Fr2AgInCl6 in Fm-3m, No. 225 | r2SCAN0 | calculated maximum gap around the Fermi energy 3.702 eV | calculated energy of the lowest unoccupied state relative to the highest occupied state 3.702 eV
MgCd2Zn2O5 in Cm, Al substituting for Cd (site 1 of 2), 1 in 10 | PBEsol | calculated maximum gap around the Fermi energy 0.447 eV | calculated energy of the lowest unoccupied state relative to the highest occupied state 0.000 eV
Cd3STe2 in P3m1, No. 156 | HSE06 | calculated maximum gap around the Fermi energy 1.001 eV | calculated energy of the lowest unoccupied state relative to the highest occupied state 1.001 eV
K2PbSeTe in P21/m, No. 11, neutral Pb-site vacancy, 40-site supercell | HSE06 | calculated maximum gap around the Fermi energy 1.470 eV | largest atomic spin magnetic moment 0.747 Bohr magnetons
Bi2WO6 in P42/mnm, F substituting for O (2-fold site), 1 in 24 | r2SCAN | calculated maximum gap around the Fermi energy 2.068 eV | calculated energy of the lowest unoccupied state relative to the highest occupied state 0.000 eV
SrH2O2 in Pnma, No. 62, Sc substituting for Sr, sublattice concentration 1/8 | HISS | calculated maximum gap around the Fermi energy 4.871 eV | calculated energy of the lowest unoccupied state relative to the highest occupied state 0.750 eV | M_tot per cell 1 Bohr magnetons | largest atomic spin magnetic moment 0.024 Bohr magnetons
MgCd3Zn2Se6 in Cm, As substituting for Se (site 4 of 6), 1 in 18 | HSE06 | calculated maximum gap around the Fermi energy 1.184 eV | calculated energy of the lowest unoccupied state relative to the highest occupied state 0.000 eV | M_tot per cell 1 Bohr magnetons | largest atomic spin magnetic moment 0.260 Bohr magnetons
NaHF2 in R-3m, No. 166, Cd substituting for Na, sublattice concentration 1/8 | PBEsol | calculated maximum gap around the Fermi energy 4.453 eV | calculated energy of the lowest unoccupied state relative to the highest occupied state 0.056 eV
ordered Ba0.5Ca0.5O in Pnma, No. 62, Rb substituting for Ba, sublattice concentration 1/8 | r2SCAN (remark: doubtful: the moment doesn't fit the electron count, so bands are partly filled on this k-mesh) | calculated maximum gap around the Fermi energy 3.318 eV | calculated energy of the lowest unoccupied state relative to the highest occupied state 0.000 eV
C54 RuAl2, Tl substituting for Al, Tl doping level: 25% | PBE0 | calculated maximum gap around the Fermi energy 1.032 eV | calculated energy of the lowest unoccupied state relative to the highest occupied state 1.032 eV; vs experimental value: undoped RuAl2 (Fddd): band gap 0.3 eV (polycrystal, 95% dense, Arrhenius fit of resistivity above 500 K)
ordered Hf0.6Zr0.2Ti0.2Se2, Cl substituting for Se (site 2 of 10) in a sheet, sublattice concentration 1/20 | HSE06 (remark: doubtful: a missing or small moment may come from starting with too little spin, or none) | calculated maximum gap around the Fermi energy 1.101 eV | calculated energy of the lowest unoccupied state relative to the highest occupied state 0.000 eV
rhombohedral BiAlO3, Cr substituting for Al, sublattice concentration 1/8 | r2SCANh | calculated maximum gap around the Fermi energy 3.623 eV | calculated energy of the lowest unoccupied state relative to the highest occupied state 3.623 eV | M_tot per cell 3 Bohr magnetons | largest atomic spin magnetic moment 2.541 Bohr magnetons
K2P2O5F2 in C2/c, Cs substituting for K, 1 in 8 | DD-RSH-CAM+SOC | calculated maximum gap around the Fermi energy 10.63 eV | calculated energy of the lowest unoccupied state relative to the highest occupied state 10.63 eV
ordered Ga1.5Al1.5BP4 in R3m, No. 160, N substituting for P (site 1 of 8), sublattice concentration 1/24 | HSEsol | calculated maximum gap around the Fermi energy 1.336 eV | calculated energy of the lowest unoccupied state relative to the highest occupied state 1.336 eV
ordered Mg0.2Hg0.8S0.2Te0.8 in Imm2, No. 44, neutral antisite S on the Te sublattice (site 1 of 4), 50-site supercell | HSE06 | calculated maximum gap around the Fermi energy 0.263 eV | calculated energy of the lowest unoccupied state relative to the highest occupied state 0.263 eV
stannite Cu2HgSiTe4 | PBE0 | calculated maximum gap around the Fermi energy 1.613 eV | calculated energy of the lowest unoccupied state relative to the highest occupied state 1.613 eV